DFT results

GaAlN2 (Pm), +1.5% biaxial strain in the (100) plane | PBEsol | theoretical bandgap 1.6 eV
TiO2 (P3221) | PBEsol | theoretical bandgap 3.3 eV; vs expt.: TiO2 (anatase, I41/amd): band gap = 3.2 eV (bulk value)
rock-salt MgS, under uniaxial strain of -1% in the [001] direction | r2SCAN | theoretical bandgap 3.5 eV
rutile SnO₂ (P4₂/mnm, No. 136), biaxially strained by +1.5% in the (001) plane, cell otherwise fixed | PBE | theoretical bandgap 0.4 eV; vs expt.: unstrained SnO2 (P42/mnm): band gap = 3.6 eV (300 K, optical)
cubic sodium manganese fluoride (NaMnF₃) (Pm3̄m, No. 221) | HSEsol | theoretical bandgap 3.6 eV
tetragonal tin hafnium zirconium oxide (Sn₂HfZrO₆) (P4/mmm, No. 123) | HSE06@PBE | theoretical bandgap 2.7 eV
cubic scandium boride (ScB₁₂) (Fm3̄m, No. 225), (110) biaxial strain, ε = -2.25% | LDA | theoretical bandgap 0.0 eV; vs expt.: unstrained ScB12 (phase not stated): band gap = 0 eV (a metal, no gap)
monoclinic ordered Ge₁.₅Si₁.₅N₄ (Pm, No. 6), (100) biaxial strain, ε = -0.75% | PBE | theoretical bandgap 3.2 eV
cubic AlLaO₃, under uniaxial strain of -1.5% in the [111] direction | GW (G₀W₀@PBE) | theoretical bandgap 4.6 eV; vs expt.: unstrained AlLaO3 (perovskite, R-3c): band gap = 5.6 eV
monoclinic BeCdSSe (Cm, No. 8) | HSE06@PBE | theoretical bandgap 2.5 eV
trigonal titanium molybdenum nitride (TiMoN₂) (P3̄m1, No. 164), using the HfMoN₂ cell parameters | WC | theoretical bandgap 0.0 eV
FeCoO4, sheet | RPBE | theoretical bandgap 0.0 eV